Simulation summary

| Formula | Symmetry | Functional | Remark | Result | measured |
|---|---|---|---|---|---|
| HfSiO₄ | Cmmm | PET-OMat-S (machine-learned potential) | - | G_H 132.0 GPa; Young's modulus (Voigt–Reuss–Hill average) 334.7 GPa | HfSiO4 (I41/amd): Young's modulus 297 GPa (powder, nanoindentation) |
| Au-Cu-Sn compound AuCuSn₂ | P6̄m2 | PET-OMat-S (machine-learned potential) | - | G_H 24.39 GPa; Young's modulus (Voigt–Reuss–Hill average) 65.68 GPa; elastic stiffness coefficient c11 95.01 GPa; elastic stiffness coefficient c12 59.94 GPa; elastic stiffness coefficient c13 51.32 GPa; elastic stiffness coefficient c33 130.6 GPa | - |
| strontium chromium vanadium oxide Sr₂CrVO₆ | P4/mmm | PET-OMat-S (machine-learned potential) | not the ground state | G_H 100.0 GPa; Young's modulus (Voigt–Reuss–Hill average) 243.5 GPa; elastic stiffness coefficient c11 264.1 GPa; elastic stiffness coefficient c12 73.25 GPa; elastic stiffness coefficient c13 82.11 GPa; elastic stiffness coefficient c33 289.7 GPa | - |
| NaLaAl2As2 | Pm | PET-OMAD-S (machine-learned potential) | - | G_H 18.72 GPa; Young's modulus (Voigt–Reuss–Hill average) 49.20 GPa; ν (Hill average) 0.314; aggregate compressional wave velocity V_P 4.035 km s⁻¹; polycrystalline transverse sound velocity 2.100 km s⁻¹; θ_D from elastic constants 243.1 K | - |
| NiHgF3 | Pm-3m | MACE-MPA-0 (machine-learned potential) | - | G_H 37.42 GPa; Young's modulus (Voigt–Reuss–Hill average) 100.5 GPa; elastic stiffness coefficient c11 159.9 GPa; elastic stiffness coefficient c12 79.63 GPa; elastic stiffness coefficient c44 35.70 GPa; ν (Hill average) 0.343 | - |
| wurtzite SiGe | - | r²SCAN | - | G_H 63.02 GPa; Young's modulus (Voigt–Reuss–Hill average) 151.6 GPa; elastic stiffness coefficient c11 178.0 GPa; elastic stiffness coefficient c12 47.55 GPa; elastic stiffness coefficient c13 26.11 GPa | - |
| cadmium mercury telluride CdHgTe₂ | P4/mmm | MACE-MPA-0 (machine-learned potential) | - | G_H 15.90 GPa; Young's modulus (Voigt–Reuss–Hill average) 42.41 GPa; elastic stiffness coefficient c11 63.16 GPa; elastic stiffness coefficient c12 35.91 GPa; elastic stiffness coefficient c13 28.85 GPa; elastic stiffness coefficient c33 68.75 GPa | - |
| SnMg₂SiO₆ | Cm | SevenNet-l3i5 (machine-learned potential) | - | G_H 42.85 GPa; Young's modulus (Voigt–Reuss–Hill average) 110.0 GPa; ν (Hill average) 0.284; aggregate compressional wave velocity V_P 5.963 km s⁻¹; polycrystalline transverse sound velocity 3.276 km s⁻¹; θ_D from elastic constants 473.3 K | - |
| NbSi₄C₅ | I4̄m2 | PET-OMat-S (machine-learned potential) | - | G_H 79.67 GPa; Young's modulus (Voigt–Reuss–Hill average) 210.6 GPa; elastic stiffness coefficient c11 404.7 GPa; elastic stiffness coefficient c12 43.83 GPa; elastic stiffness coefficient c13 132.1 GPa; elastic stiffness coefficient c33 346.4 GPa | - |
| Ta2Al3C4 | P63/mmc | PET-OMAD-S (machine-learned potential) | - | G_H 145.7 GPa; Young's modulus (Voigt–Reuss–Hill average) 356.1 GPa; elastic stiffness coefficient c11 410.6 GPa; elastic stiffness coefficient c12 151.0 GPa; elastic stiffness coefficient c13 114.0 GPa; elastic stiffness coefficient c33 356.1 GPa | - |
| palladium antimonide PdSb₂ | C2/c | PET-OMat-S (machine-learned potential) | - | G_H 18.06 GPa; Young's modulus (Voigt–Reuss–Hill average) 47.28 GPa; ν (Hill average) 0.309; aggregate compressional wave velocity V_P 2.997 km s⁻¹; polycrystalline transverse sound velocity 1.575 km s⁻¹; θ_D from elastic constants 175.6 K | - |
| Cd2SeTe | P3m1 | SevenNet-l3i5 (machine-learned potential) | - | G_H 11.97 GPa; Young's modulus (Voigt–Reuss–Hill average) 32.42 GPa; elastic stiffness coefficient c11 53.56 GPa; elastic stiffness coefficient c12 32.05 GPa; elastic stiffness coefficient c13 24.80 GPa; elastic stiffness coefficient c33 62.69 GPa | - |